[HSE06] RbKSn2O3 (space group R-3m): magnetic moment = 0.00 μ_B/atom
[r2SCAN+rVV10 with independent particles and HSE06's gap, at 589 nm] Br2 Cl1 Rb1 (space group Pnma, orthorhombic): birefringence Δn at 589 nm for a photon energy below the direct gap = 0.834, n at 589 nm (for ħω < direct Eg) = 2.14
[HSE06] WSeS (tungsten sulfide selenide) (space group P3̄m1, trigonal): calculated direct band gap = 2.17 eV; vs observed: WSeS (alloy, P63/mmc): optical gap 1.77 eV (1 layer, micro-photoluminescence peak)
[r2SCAN+rVV10] half-Heusler TaIrSn: magnetic moment = 0.00 μ_B/atom
[r2SCAN+D4] ordered ZrNI₀.₅Br₀.₅ (space group Pmm2, orthorhombic): magnetic moment = 0.00 μ_B/atom
[r2SCAN+rVV10] Al1 Ge1 Na1 (space group P4/nmm, tetragonal): current spin polarization P (majority minus minority) = 0.0 %, rms group velocity of electrons at the Fermi energy = 3.70 10⁵ m/s, ωp,min over all directions = 0.31 eV, resistivity × mean free path (ρλ) = 114.2 10⁻¹⁶ Ω m², product of bulk resistivity and mean free path along the most favourable axis = 79.5 10⁻¹⁶ Ω m², resistivity–mean free path product along the least favorable axis = 910.2 10⁻¹⁶ Ω m²
[r2SCAN] Al1 C2 Ge1 Nb4 (space group P6̄m2, hexagonal): electrical resistivity of a square nanowire 8 nm wide at 300 K (r2SCAN) = 25.1 μΩ-cm
[PBEsol] La4 P3 Se1 (space group Pm3̄m, cubic): phonon-limited resistivity along the most conductive direction at 300 K = 25.86 μΩ-cm, maximum-to-minimum directional resistivity ratio = 1.00, phonon-limited electrical resistivity at 77 K from the Ziman formula = 3.46 μΩ-cm, relative temperature coefficient of the electron-phonon resistivity, d(ln ρ)/dT, at 300 K = 0.372 % per K, electron momentum relaxation time at 300 K (Drude model) = 18.5 fs, DFT-PBEsol intraband plasma frequency = 3.19 eV
[r2SCAN] Mg1 Ni1 P2 (space group P2₁/c, monoclinic): calculated EP at the smallest direct gap = 1.33 eV, calculated blueshift of the optical absorption onset from the electronic band gap = 0.35 eV
[PBEsol] Cl7 Li3 Sn2 (space group Cm, monoclinic): static dielectric constant κ = 43.0
[r2SCAN+rVV10] F4 Pb1 Pt1 (space group I4/mcm, tetragonal): volume = 15.7 Å³/atom
[r2SCAN+rVV10] Li4CdP2 (space group R-3m): static dielectric constant κ = 9.0
[PBEsol, harmonic] K4MgSb2 (space group R-3m), element: K: lowest ω_opt(Γ) (PBEsol, negative if imaginary) = 27 cm⁻¹, ω_max(Γ) (PBEsol, no NAC) = 366 cm⁻¹, PBEsol frequency of the softest cell-doubling mode (negative values denote imaginary modes) = 15 cm⁻¹, largest imaginary phonon frequency from PBEsol (shown as negative, 0 if none) = 0 cm⁻¹, maximum phonon frequency (PBEsol) = 373 cm⁻¹, mean vibrational frequency calculated with the PBEsol functional = 99 cm⁻¹
[HSE06] Ca1 Li1 Sb1 (space group P6̄2m, hexagonal): calculated direct band gap = 1.52 eV, calculated Eg (with SOC) = 1.33 eV
[r2SCAN] Li3Rh2H6 (space group I4/mmm): maximum phonon frequency ω_max at the Gamma point (no NAC) = 1738 cm⁻¹, minimum optical vibrational frequency = 98 cm⁻¹, frequency ω for in-phase motion of hydrogen and its periodic copies = 1065 cm⁻¹
[HSE06] Be1 Br3 Rb1 (space group R3m, rhombohedral): calculated bandgap energy = 5.30 eV
[r2SCAN, for the best-conducting or the mean polarisation] Ag1 Ca1 Li1 (space group Pnma, orthorhombic): lowest plasmon energy for the most conductive or the average polarisation = 4.77 eV
[r2SCAN, of the electrons alone, at long wavelengths] Na₃VO₄ (trisodium orthovanadate) (space group P2₁, monoclinic): n = 1.644, Δn = 0.016
[r2SCAN+rVV10] P2 Pt1 Rb2 (space group Cmcm, orthorhombic): volume = 26.3 Å³/atom
[r2SCAN+rVV10] As1 Br1 Ga1 (space group P6₃/mmc, hexagonal): magnetic moment = 0.00 μ_B/atom
[r2SCAN with independent particles and HSE06's gap, at long wavelengths] N3 O2 Sc1 Ta2 (space group Cmcm, orthorhombic): long-wavelength birefringence in the independent-particle approximation = 0.429, index of refraction n(λ → ∞) at the independent-particle level = 2.54
[r2SCAN] Co3 Ni17 P6 V3 (space group R3m, rhombohedral): density = 7.75 g/cm^3, energy relative to competing phases = 69 meV/atom, E_coh = 4.78 eV atom⁻¹, density of states at the Fermi energy = 0.46 per eV per atom
[r2SCAN+rVV10 with independent particles and HSE06's gap, at long wavelengths] Ge3 K1 O9 Ta1 (space group P6̄c2, hexagonal), gap: HSE06, wavelength: 589, thickness: 500: index of refraction n(λ → ∞) at the independent-particle level = 1.71, long-wavelength birefringence in the independent-particle approximation = 0.030
[r2SCAN] Ge2 N2 O1 (space group Cmc2₁, orthorhombic): volume = 13.8 Å³/atom; vs observed: volume 13.68 Å³/atom (diffraction)